DFT results

Sc3Sn7 (#65) by r2SCAN => enthalpy of formation -0.4 eV/atom
Sr2GaSbO6 (#87) by r2SCAN => ρ 6.30 g cm⁻³, formation energy with respect to competing phases -13 meV atom⁻¹, cohesive energy (E_coh) 5.07 eV/atom [experiment: density 6.22 g/cm³ (tetragonal)]
Mg4Pt2Ag (#166) by r2SCAN => current spin polarisation (positive for majority spin) 0.00 %, smallest principal plasma frequency 4.72 eV, highest Drude plasma frequency along any direction 6.03 eV, ρλ product 13.2 10⁻¹⁶ Ω m², best-axis resistivity scaling figure of merit ρ0 × λ 12.0 10⁻¹⁶ Ω m², resistivity × electron MFP, worst axis 16.5 10⁻¹⁶ Ω m²
Mo5As4 (I4/m) by phonons alone in r2SCAN, at 300 K => r2SCAN electron mean free path at room temperature, including any spin-orbit correction 4.6 nm, electron-phonon resistivity ρe-ph at room temperature 46.03 micro-ohm cm
Mn3Cr2Ge3O12 (#230) by r2SCAN+U, at 300 K with vibrations => mean atomic volume at room temperature including lattice vibrations from r2SCAN with a Hubbard U correction 11.08 A^3/atom [experiment: volume 10.80 Å³/atom (293 K, diffraction)]
delafossite CuFeO2 (#166), double counting: fixed, kelvin: 600 by PBEsol+DMFT at 600 K with a fixed double counting, paramagnetic => DMFT spectral gap in the paramagnetic state 0.0 eV, largest dynamically screened local magnetic moment along a single axis in the paramagnetic phase (DMFT) 4.01 Bohr magnetons, largest unscreened (instantaneous) local moment along one axis within DMFT 4.07 Bohr magnetons [experiment: CuFeO2 (delafossite, R-3m): band gap 1.5 eV]
Nb6PdPt (#200) by derived from Eliashberg theory (on r2SCAN's linear response, with PBEsol's spin-orbit correction) => defect-free depairing current density jdp 75 MA/cm²
NaFeSnO4 (#26) by r2SCAN+U => magnetization M 0.0 μB/atom
Nb4Ni3 (P6/mmm) by r2SCAN => modulus of rigidity 110 GPa, Young's modulus 279 GPa
InAl3N4 (#8) by HSE06 => enthalpy of formation -1.0 eV/atom
LiSrSb (Pnma) by r2SCAN's bands fitted to HSE06's (with spin-orbit coupling) => band-gap energy of the bands employed, from HSE06 with spin-orbit coupling (SOC) 1.01 eV
La5IrS4 (#87), (310) slab by r2SCAN => specific surface energy 0.7 J/m^2
Ca3Ti2O7 (#63), (100) slab by r2SCAN => E_vac − E_VBM 4.8 eV
AgP3S6 (#13) by HSE06 => calculated smallest valence-to-conduction band separation at the same k-point 2.73 eV
ScRhGa3 (Pnma), spin-orbit: if heavy by anisotropic Eliashberg theory in r2SCAN => anisotropic Eliashberg Tc (r2SCAN, with any spin-orbit correction) 0.8 K
YNi3Si2 (#191), (11-21) slab by r2SCAN => WF 4.0 eV